First-principles data

Sn<sub>4</sub>ZrSe<sub>10</sub> in P-3m1, trigonal
functional: rVV10
remark: doubtful: the gap is so narrow that the bands may be inverted
m<sub>e</sub>*: 0.36 m_e

wurtzite ZnS, biaxial ε<sub>∥</sub> = +1.5%, (10-10) plane
functional: SCAN
m<sub>e</sub>*: 0.19 m_e
measured: unstrained ZnS (P63mc): electron mass 0.28 m_e (experimental value quoted from Madelung's 1992 compilation)

ordered Cd<sub>0.5</sub>Zn<sub>0.5</sub>S<sub>0.5</sub>Se<sub>0.5</sub> in P3m1, trigonal, +1.2% uniaxial strain parallel to [0001]
functional: LAK
m<sub>e</sub>*: 0.17 m_e

HfZrGe2O8 in I-4m2
functional: LDA
m<sub>e</sub>*: 0.51 m_e

ordered SnTi<sub>0.5</sub>Zr<sub>0.5</sub>O<sub>3</sub> in P4/mmm, tetragonal
functional: LDA
m<sub>e</sub>*: 0.25 m_e

CdI<sub>2</sub>, 2D sheet
functional: PBEsol
m<sub>e</sub>*: 0.44 m_e

ordered Bi<sub>2</sub>Se<sub>0.5</sub>Te<sub>2.5</sub>, 2D sheet, uniaxially strained by +1% along a shortest lattice vector
functional: PBE
m<sub>e</sub>*: 0.10 m_e

InNbO<sub>4</sub> in P-4m2, tetragonal, pressure: 4 GPa
functional: PBEsol
remark: doubtful
m<sub>e</sub>*: 0.68 m_e

Cs<sub>2</sub>LiBiBr<sub>6</sub> in Fm-3m, cubic, -0.5% uniaxial strain parallel to [111]
functional: GLLB-SC
remark: doubtful
m<sub>e</sub>*: 0.56 m_e

Ge<sub>2</sub>Sc<sub>2</sub>SeTe<sub>4</sub> in Cm, monoclinic
functional: PBEsol
remark: doubtful
m<sub>e</sub>*: 0.62 m_e

Sn3SiO8 in Cmmm, at 15 GPa
functional: AM05
m<sub>e</sub>*: 0.25 m_e

SnWO<sub>5</sub> in Cm, monoclinic
functional: r²SCAN
m<sub>e</sub>*: 1.70 m_e

Sn<sub>2</sub>LaTaO<sub>6</sub> in R-3, rhombohedral
functional: PBE
m<sub>e</sub>*: 0.46 m_e

Ba<sub>3</sub>Ti<sub>2</sub>SnO<sub>9</sub> in Pmm2, orthorhombic
functional: r²SCAN
m<sub>e</sub>*: 1.56 m_e

TaSbO<sub>5</sub> in I4mm, tetragonal
functional: RPBE
m<sub>e</sub>*: 0.93 m_e

ScLaSi2O7 in C2
functional: LDA
m<sub>e</sub>*: 2.00 m_e

LiMn<sub>2</sub>N<sub>2</sub>F<sub>2</sub> in Cm, monoclinic, biaxial ε<sub>∥</sub> = +1%, (001) plane
functional: PBE
remark: not the ground state; doubtful: the gap is so narrow that the bands may be inverted
m<sub>e</sub>*: 3.35 m_e

ordered W<sub>0.75</sub>Mo<sub>0.25</sub>Se<sub>2</sub> in Imm2, orthorhombic, +1% (001) biaxial strain, out-of-plane dimension fixed
functional: GFN1-xTB (tight binding)
remark: doubtful
m<sub>e</sub>*: 0.85 m_e

HfSe<sub>2</sub>, 2D sheet
functional: PBE
m<sub>e</sub>*: 0.33 m_e

InAl3P2As2 in Pmm2, +1.6% uniaxial strain along [100], other dimensions held
functional: PBEsol+D3
m<sub>e</sub>*: 0.33 m_e

InAlP2 in P3m1, on the lattice of InGaP2
functional: PBE
remark: doubtful
m<sub>e</sub>*: 0.12 m_e

ordered W<sub>0.75</sub>Mo<sub>0.25</sub>O<sub>3</sub> in I4mm, tetragonal, +0.8% uniaxial strain parallel to [001]
functional: rev-vdW-DF2
m<sub>e</sub>*: 0.24 m_e

Zn<sub>2</sub>GaSc<sub>3</sub>O<sub>8</sub> in Cm, monoclinic
functional: PBEsol
m<sub>e</sub>*: 0.38 m_e

ordered Mg<sub>0.5</sub>Zn<sub>0.5</sub>S<sub>0.5</sub>Se<sub>0.5</sub> in P3m1, trigonal
functional: r²SCAN
m<sub>e</sub>*: 0.21 m_e

Sc<sub>2</sub>AlN<sub>3</sub> in C2/m, monoclinic
functional: GLLB-SC
m<sub>e</sub>*: 0.37 m_e

ordered Sn<sub>0.75</sub>Ge<sub>0.25</sub>S<sub>2</sub>, 2D sheet, uniaxially strained by +1% along a shortest lattice vector
functional: PBEsol
m<sub>e</sub>*: 0.39 m_e

Mg<sub>7</sub>PbSe<sub>6</sub>Te<sub>2</sub> in Amm2, orthorhombic
functional: PBE+D3(BJ)
m<sub>e</sub>*: 0.57 m_e

ordered KTa<sub>0.5</sub>Nb<sub>0.5</sub>O<sub>3</sub> in P4mm, tetragonal, biaxial ε<sub>∥</sub> = +1.6%, (001) plane
functional: PBE
remark: doubtful
m<sub>e</sub>*: 0.42 m_e

ordered Li<sub>2</sub>Zr<sub>0.5</sub>Ti<sub>0.5</sub>SiO<sub>5</sub> in P4mm, tetragonal, biaxial ε<sub>∥</sub> = -2.4%, (001) plane
functional: LAK
m<sub>e</sub>*: 2.30 m_e

ordered Mo<sub>0.25</sub>W<sub>0.75</sub>S<sub>1.5</sub>Se<sub>0.5</sub> in Cm, monoclinic, +1.6% uniaxial deformation along [001], cell otherwise fixed
functional: PBE+D3(BJ)
remark: doubtful
m<sub>e</sub>*: 0.55 m_e

RbNbN<sub>2</sub> in R-3m, rhombohedral
functional: r²SCAN
m<sub>e</sub>*: 0.50 m_e

Lu<sub>2</sub>GaScO<sub>6</sub> in P-6m2, hexagonal, +1.5% uniaxial strain parallel to [1-100]
functional: vdW-DF2
m<sub>e</sub>*: 0.86 m_e